With r2SCAN+rVV10, we obtain for orthorhombic PtSiSb (Pbca) a volume of 19.3 Å3/atom. In experiments on it, the volume is 18.99 Å³/atom (diffraction).
With the RPA on the volume (on r2SCAN's orbitals), we obtain for tetragonal CsLiCdTe2 (I-4m2) a RPA atomic volume of 33.16 Å3/atom.
With QSGW with the vertex, we obtain for monoclinic LiLa2SbO6 (P21/c) a bandgap Eg (QSGW + vertex) of 7.46 eV and a minimum direct band gap from QSGW with vertex corrections of 7.75 eV.
Calculations on NaSrYH6 (P3) with r2SCAN yield a volume of 12.5 Å3/atom.
Calculations on tetragonal ordered Ge0.5Si0.5O2 (I-4) with HSE06 yield a calculated band gap of 6.80 eV.
Calculations on MgHgSe2 (I-42d) with r2SCAN+rVV10 yield a K0 of 52 GPa.
With r2SCAN, we obtain for CoGa3 (P42/mnm) (temperature: 300, doping: 20) a complexity factor Nv*K* at an electron doping level of 10²⁰ cm⁻³ and T = 300 K of 4.5, a p-type Fermi surface complexity factor Nv*K* at 10²⁰ cm⁻³ and 300 K of 2.4 and a two-signed S(300 K) of 0.0 μV K⁻¹.
With the RPA on formation and cohesion (on r2SCAN's orbitals), we obtain for orthorhombic dinickel silicide a formation energy in the random phase approximation of -0.439 eV/atom and an E_coh (RPA) of 4.77 eV/atom. In the lab, Ni2Si (Pnma) shows a formation enthalpy of -132 kJ/mol (anti-PbCl2 type, low-temperature form, 298 K).
Calculations on MgCu4Sn-type LaMgNi4 with r2SCAN yield an enthalpy of formation of -0.24 eV/atom.
Calculations on AlSi2P (I-42d) with diffusion Monte Carlo on cohesion (with LDA's fixed nodes, against r2SCAN) yield a DMC correction to the cohesive energy of -0.04 eV/atom.
With r2SCAN, we obtain for LiZnSb (F-43m) a modulus of rigidity of 32 GPa and a Young's modulus E of 78 GPa.
With HSE06, we obtain for Sr3Zr2O7 (Cmc21) a calculated band gap of 5.33 eV.
With r2SCAN+rVV10, we obtain for wülfingite (zinc dihydroxide) an enthalpy of formation of -1.30 eV/atom. Experimentally, Zn(OH)2 (P212121) has a formation enthalpy of -641.9 kJ/mol (single crystal, 298 K).
With HSE06, we obtain for tetragonal ordered ZnSn0.5Si0.5P2 (I-4) a HSE06 bulk modulus of 81 GPa, an elastic shear modulus μ at the HSE06 level of 49 GPa and a Young's modulus calculated with HSE06 of 122 GPa.
With r2SCAN, we obtain for 2H-copper(I) ferrite (P63/mmc) a K0 of 160 GPa. In the lab, CuFeO2 (delafossite) shows a bulk modulus of 156 GPa (powder, 3rd-order Birch-Murnaghan fit to 10 GPa, high-pressure XRD).
Calculations on tetragonal Ca4SnS5 (I4/mmm) with r2SCAN+rVV10 yield a total magnetic moment per atom of 0.00 μB/atom.